Computed values

SnGeSb$_{4}$Te$_{8}$ (space group R$\bar{3}$m, no. 166), +1.6% uniaxial strain along [11-20] by rVV10 => calculated electronic band gap 0.15 eV
CoCaCr$_{4}$O$_{8}$ (space group F$\bar{4}$3m, no. 216) by HSE06 hybrid DFT (remark: not the ground state) => calculated electronic band gap 4.20 eV
LiBr (space group Fm-3m), on the lattice of LiCl by HSE06@PBE => calculated electronic band gap 6.88 eV [experimental value: unstrained LiBr (rock salt, Fm-3m): band gap 7.6 eV (mostly low-temperature values)]
AuCoAs$_{2}$ (space group P$\bar{3}$m1, no. 164) by LAK => calculated electronic band gap 0.00 eV
Na$_{2}$Au$_{2}$TeSe (space group P4mm, no. 99) by DFT-LDA => calculated electronic band gap 0.00 eV
WMoSTe$_{3}$ (space group P3m1, no. 156), +1% uniaxial strain along [1-100] by vdW-DF => calculated electronic band gap 0.24 eV
In$_{4}$S$_{5}$Se (space group C2, no. 5), +1% uniaxial strain along [100] by HSE06@PBE (remark: doubtful: the step to a band edge, which was taken from another method's bands, may not hold here) => calculated electronic band gap 1.29 eV
SrCa3Hg2Sn2 (space group P-4m2), +3% uniaxial strain along [001] by HSE06 hybrid DFT (remark: doubtful: the step to a band edge, which was taken from another method's bands, may not hold here) => calculated electronic band gap 0.26 eV
MnFeNi$_{6}$ (space group P4/mmm, no. 123), +1.2% biaxial strain in the (110) plane by DFT (PBE) => calculated electronic band gap 0.00 eV
ScGaN2 (space group P4/mmm), at 6 GPa by DFT-LDA => calculated electronic band gap 0.00 eV
manganese phosphide (space group P6$_{3}$/mmc, no. 194), on the lattice of MnAs by r2SCAN meta-GGA => calculated electronic band gap 0.00 eV [experimental value: unstrained MnP (Pnma): band gap 0 eV (a metal, no gap)]
InGa$_{4}$AlAs$_{6}$ (space group P3m1, no. 156) by LDA+SOC => calculated electronic band gap 0.00 eV
TaMo$_{3}$As$_{4}$ (space group Cmc2$_{1}$, no. 36), +4.5% shear strain between [001] and [010] by r2SCAN meta-GGA => calculated electronic band gap 0.00 eV
Ni$_{2}$GeSi (space group Pmn2$_{1}$, no. 31) by SCAN => calculated electronic band gap 0.00 eV
lanthanum scandate (space group P3m1, no. 156) by HSE06 hybrid DFT => calculated electronic band gap 5.20 eV [experimental value: LaScO3 (Pnma): band gap 6.0 eV (onset of optical conductivity)]
W$_{3}$NbC$_{4}$ (space group P4/mmm, no. 123) by LAK => calculated electronic band gap 0.00 eV